Calculated properties

La2SnTe in R-3m was studied in PET-OMat-S (machine-learned potential), where its lowest zone-center optical phonon frequency (negative if imaginary) equals 89.55 cm^-1.
O₃RbRu in R3̄m, #166 was studied in rMS-RPBEl, where its mean density of states in a window of roughly ±0.4 eV centred on EF equals 0.363 states/eV per atom.
Within GAM, wurtzite GaN in P63mc (+1% biaxial strain in the (10-10) plane) is found to have an atomic volume of 12.3 Å³/atom. In experiments on unstrained GaN (P63mc), the volume is 11.52 Å³/atom (diffraction).
Within LDA, HgZnSSe in R3m is found to have an atomic volume of 23.2 Å³/atom.
Within r²SCAN, BrHfI₅Na₂ in I4mm, #107 is found to have an average high-frequency dielectric constant of 3.222, a n_avg (long-wavelength limit, mean over directions) of 1.795 and a birefringence Δn (ne − no) of -0.058.
Within MACE-MPA-0 (machine-learned potential), Al₂Ir₂NiTi₃Zn in Amm2, #38 is found to have an atomic volume of 14.8 Å³/atom.
Within HSE, MgS₂Se₂Zn₃ in R3m, #160 (uniaxial [0001] strain of -1%) is found to have a theoretical Eg (direct) of 2.693 eV.
Ba₅SSe₄ in Immm, #71 (uniaxial [010] strain of +1.6%) was studied in GGA-PBEsol (remark: without LO-TO splitting), where its ω_max(Γ) equals 194 cm^-1.
O₆Pb₃W in C2/m, #12 was studied in GW (G0W0 from PBE), where its theoretical bandgap equals 2.35 eV.
Cd₂S₃Se₂Zn₃ in Imm2, #44 was studied in GGA-PBEsol, where its lowest zone-center optical phonon frequency (negative if imaginary) equals 42.56 cm^-1.
Within BEEF-vdW, In₅Ni₆Sn in R32, #155 is found to have a mean density of states in a window of roughly ±0.4 eV centred on EF of 0.569 states/eV per atom and a ΔH_mix relative to NiSn (P63/mmc) and NiIn (P63/mmc) of -0.836 meV atom⁻¹.
TiRh in Cmcm (on the lattice of VRh) was studied in HSEsol, where its theoretical bandgap equals 0.00 eV. As measured, unstrained TiRh (phase not stated) has a band gap of 0 eV (a metal, no gap).
Al₂NP in P3m1, #156 (pressure: 5 GPa) was studied in GGA-PBEsol, where its atomic volume equals 14.4 Å³/atom.
GeInN₂Ta₄ in P6̄m2, #187 was studied in PET-OMat-S (machine-learned potential), where its formation enthalpy equals -0.53 eV/atom.
TaPt5 in C2/m (+1.5% biaxial strain in the (001) plane) was studied in MACE-MPA-0 (machine-learned potential), where its atomic volume equals 16.0 Å³/atom.
Within LDA, GaHfZn in Imma, #74 is found to have an atomic volume of 15.5 Å³/atom.
Within PET-OMAD-S+D3(BJ) (machine-learned potential), MgGa4As4Se in R3m (remark: without LO-TO splitting) is found to have an ω_max(Γ) of 345 cm^-1.
Ga₂Pd in Fm3̄m, #225 was studied in r2SCAN+SOC, where its mean density of states in a window of roughly ±0.2 eV centred on EF equals 0.350 states/eV per atom and its mean Fermi speed equals 11.58 10⁵ m/s.
zinc-blende AlAs in F-43m (+2% biaxial strain in the (111) plane) was studied in GGA-PBEsol, where its static k value equals 11.9. Experiment gives unstrained AlAs (zincblende, F-43m) a static permittivity of 10 (low frequency).
Within r²SCAN, Ba4In2AlGaO10 in Imm2 is found to have a formation enthalpy of -2.64 eV/atom.
Within r2SCAN+D3(BJ)-ATM, In4BAs2PSb2 in Cm (-2.4% biaxial strain in the (001) plane) is found to have an atomic volume of 25.7 Å³/atom.
CsLa₂O₄Rb in P6̄m2, #187 (+1.5% (0001) biaxial strain) was studied in TM, where its ΔE vs. the undeformed cell equals 4.804 meV atom⁻¹ and its average in-plane stress (tensile positive) equals 2.691 GPa.
CGe in R3̄m, #166 (+1.5% (101̄0) biaxial strain) was studied in HSE, where its theoretical bandgap equals 1.10 eV.
BiCuSn in F4̄3m, #216 was studied in r²SCAN, where its lowest zone-center optical phonon frequency (negative if imaginary) equals 73.70 cm^-1.
NaS in C2/m, #12 was studied in LDA, where its theoretical Eg (direct) equals 1.266 eV.
Within r2SCAN+SOC, GaInSb₂ in P4/nmm, #129 is found to have an atomic volume of 26.3 Å³/atom.
Within HSE, SnGe3Se3Te in Pm is found to have a theoretical Eg (direct) of 1.123 eV.
Within r²SCAN, Al2PSb in Cm (on the lattice of Ga2PSb) is found to have a lowest zone-center optical phonon frequency (negative if imaginary) of 59.41 cm^-1.
CGe₃Si₃Ta in Pmm2, #25 was studied in GGA-PBEsol, where its mean density of states in a window of roughly ±0.2 eV centred on EF equals 0.425 states/eV per atom.
Ag₄La in I4/mmm, #139 was studied in LDA (remark: doubtful: it includes the strain energy of another functional's geometry), where its formation enthalpy equals -0.13 eV/atom.
Within PET-OMat-S+D3(BJ) (machine-learned potential), GaN₂Sc in R3̄m, #166 (uniaxial [0001] strain of +1%) is found to have an atomic volume of 10.5 Å³/atom.
HgPb₃Se₂Te₂ in R3̄m, #166 was studied in r2SCAN+rVV10, where its atomic volume equals 29.8 Å³/atom.